Calculated properties

As measured, F2Ge (P212121) has a density of 3.64 g/cm³ (orthorhombic, 298 K) and a cohesive energy of 4.19 eV per atom (heats of formation). Calculations on F₂Ge (P2₁2₁2₁, No. 19) with r²SCAN yield a ρ_calc of 3.75 g/cc, an E_hull (compound itself excluded from the hull) of 12 meV per atom and a cohesive energy of 4.05 eV per atom.
With r²SCAN, we obtain for Ga₂HfMn₆Sn₄ (P6/mmm, No. 191) a largest site-resolved magnetic moment of 3.61 Bohr magnetons, a J_s of 1.03 T, an abs(P(E_F)) of 42 % and an energy advantage of parallel spin alignment over the best alternative arrangement of 20 meV per magnetic atom.
Calculations on In₂Li₂S₆Si (Cc, No. 9) with r2SCAN+rVV10 yield an E_form of -1.0 eV per atom.
With r2SCAN+rVV10, we obtain for the LiNa₃O₅Te (110) surface (P-1, No. 2) an electron affinity (semilocal DFT) of 2.40 eV and an ionization potential (semilocal DFT) of 5.56 eV.
With r2SCAN+D4, we obtain for Zr2PCl2 (P-3m1) a V/N of 22 Å^3/atom.
Calculations on the rock-salt CTi (310) surface with r²SCAN yield an adsorption energy of intact H₂O (r²SCAN) of -1.11 eV.
With r²SCAN, we obtain for InPdTb (P-62m, No. 189) (remark: 4f moments left out) a total magnetic moment per atom of 0.0 μ_B/atom.
Calculations on SrMo2O5(SeO3)2 (P-1) with derived from HSE06, and from the study of self-trapping (r2SCAN+rVV10, with the carrier's self-interaction removed), with any spin-orbit correction yield a calculated conduction band minimum relative to the small hole polaron level, with any spin-orbit correction to E_g of 2.37 eV.
Calculations on HfLi₂O₃ (C2/c, No. 15) with r²SCAN yield a calculated bandgap energy of 4.9 eV.
With r²SCAN, we obtain for the (11-20) surface of Ti3Cu4Al2 (P-3m1) a WF of 4.4 eV.
With r²SCAN, we obtain for PTaZr (Pnma, No. 62) a ρ_calc of 9.90 g/cc, an E_hull (compound itself excluded from the hull) of -64 meV per atom, a cohesive energy of 6.81 eV per atom and a density of states at the Fermi energy of 0.45 per eV per atom.
Calculations on La4As2I3 (P-3m1) with r2SCAN+rVV10 yield a total magnetic moment per atom of 0.0 μ_B/atom.
With r²SCAN, we obtain for the Mg₆Ni (1-20) surface (P-1, No. 2) (no spin) a WF of 3.8 eV.
With r2SCAN+rVV10, we obtain for Nb₆PbTe₈ (P-3, No. 147) a K_0 of 79 GPa.
Calculations on the PdSn₆Sr₂ (110) surface (Cmce, No. 64) with r²SCAN yield a γ_surf of 0.7 J m⁻².
Calculations on MgTe₃Zn₂ (Cc, No. 9) with r2SCAN+rVV10 yield an area fraction of the dominant facet family in the Wulff shape of 33 % and a sphericity Ψ of the equilibrium particle shape of 0.90.
Calculations on CaCuF₅ (C2/c, No. 15) with r²SCAN yield a V/N of 14 Å^3/atom.
With HSE, we obtain for LiPN2 (I-42d) a calculated minimum direct energy gap of 6.02 eV.
With r²SCAN, we obtain for EuPm₂ (I4/mmm, No. 139) a V/N of 37 Å^3/atom.
Experimentally, Ge (Fd-3m) has a volume of 22.63 Å³/atom (298 K, diffraction). Calculations on 4H-Ge with r²SCAN yield a V/N of 23 Å^3/atom.
Calculations on CuHf6N4 (Cmcm) with r²SCAN yield a G of 134 GPa and a Young's modulus E of 336 GPa.
With r2SCAN+D4, we obtain for ordered Hf₀.₅Zr₀.₅S₃ (Pm, No. 6) an E_form of -1.4 eV per atom.
With r2SCAN+rVV10, we obtain for the NiSbTi (111) surface (F-43m, No. 216) a γ_surf of 1.4 J m⁻².
With r²SCAN, we obtain for the O₆PrSbTi (11-22) surface (P312, No. 149) a γ_surf of 1.1 J m⁻².
With r2SCAN+rVV10, we obtain for the CuOZr₆ (1-11) surface (P-1, No. 2) a WF of 3.7 eV.
With r²SCAN, we obtain for GaNiV₆ (Pm-3, No. 200) a ρ_calc of 6.96 g/cc, an E_hull (compound itself excluded from the hull) of 35 meV per atom, a cohesive energy of 4.63 eV per atom and a density of states at the Fermi energy of 1.05 per eV per atom.
Calculations on CaF₆Si (Fm-3m, No. 225) with r²SCAN yield a V/N of 15 Å^3/atom.
With RPBE, we obtain for the chalcopyrite As₂SiZn (110) surface a RPBE adsorption energy of H of -0.02 eV.
Calculations on AuBe₃₅O₃₆ (P3m1, No. 156) with r²SCAN yield a calculated bandgap energy of 0.4 eV.
Calculations on NbO₃₂Sc₇V₈ (C2, No. 5) with r²SCAN yield a V/N of 10 Å^3/atom.
Calculations on the La₂O₅Sn (012) surface (Pnma, No. 62) with r²SCAN yield a γ_surf of 1.0 J m⁻².
With HSE, we obtain for AgBiCs₂F₆ (Fm-3m, No. 225) a calculated minimum direct energy gap of 5.14 eV.